compound  space group  case  functional  computed band gap [eV]  observed
ordered Zn0.75Cd0.25Br2  -  nanosheet, on the lattice of Zn3CoBr8  HSE  4.78  -
B1 BiY  -  -  r2SCAN+rVV10  0.00  band gap 0 eV (metallic, no gap)
Cu2O  Pn-3m  +2.4% biaxial strain in the (001) plane  HSEsol  1.88  unstrained Cu2O (cuprite, Pn-3m): band gap 2.2 eV
Ba2TiSnO6  Amm2  +2.4% uniaxial strain along [001], other dimensions held  AM05  1.98  -
ordered PbS0.375Se0.625  C2/m, no. 12  -  HSE  0.86  -
BiLiCl6  R-3, no. 148  +2% uniaxial strain along [0001], other dimensions held  r²SCAN  1.02  -
Ge3Si2C  Imm2  -  GGA-PBE  0.00  -
ordered Mg0.25Cd0.25Zn0.5O  P3m1, no. 156  P3m1 order with 20% unlike pairs  GGA-PBEsol  0.42  -
Ge3N4  P31c  -  GGA-PBEsol  2.24  -
wurtzite AlAs  P63mc  -1.5% biaxial strain in the (0001) plane  GGA-PBE  1.59  unstrained AlAs (cubic, F-43m): band gap 2.16 eV (indirect)
V2O5  I4/mmm  -  MS2  0.00  V2O5 (Pmmn): band gap 2.3 eV
rhombohedral TiBaO3  -  -  LDA (VWN)  2.30  TiBaO3 (perovskite): band gap 3.2 eV (approximate, undoped)
wurtzite AlSb  P6_3mc, no. 186  -  PBE+D3  1.00  AlSb (phase not stated): band gap 1.6 eV (indirect, conduction minimum near X)
VNb2N3  P-6m2, no. 187  +3.6% biaxial strain in the (0001) plane, other dimensions held  LDA  0.00  -
ordered Mg0.25Zn0.75S  Pmm2, no. 25  -  HSE06@PBE  3.38  Mg0.25Zn0.75S (alloy, P63mc): band gap 3.95 eV (film, 300 K, optical transmission)
ZrFe2Si2  I4/mmm, no. 139  +1.2% biaxial strain in the (001) plane  r²SCAN  0.00  -
ordered Ba0.5Sr0.5Hf0.5Zr0.5O3  P4_2/m, no. 84  on the lattice of BaSrZrTiO6  HSE  5.42  -
ordered Zr0.25Ti0.75O2  Cmmm, no. 65  +1.5% shear strain between [100] and [010]  PBE0  4.31  -
ScGa3Al2N6  P3m1  at 2 GPa  HSE03  3.57  -
Hf2BiNaO6  P4/mmm, no. 123  at 20 GPa  GW (G0W0@PBE)  3.32  -
tetragonal WO3  P4/ncc, no. 130  -  GGA-PBEsol  0.95  WO3 (P21/c): band gap 2.8 eV (approximate)
ordered Si0.625Ge0.375  P-43m, no. 215  at 1 GPa  GW (G0W0@PBE)  0.89  -
half-Heusler FeTiTe  -  -  GW (G0W0@PBE)  1.21  -
Mg2CdZn2Te5  Imm2  -0.75% biaxial strain in the (010) plane  r²SCAN  2.00  -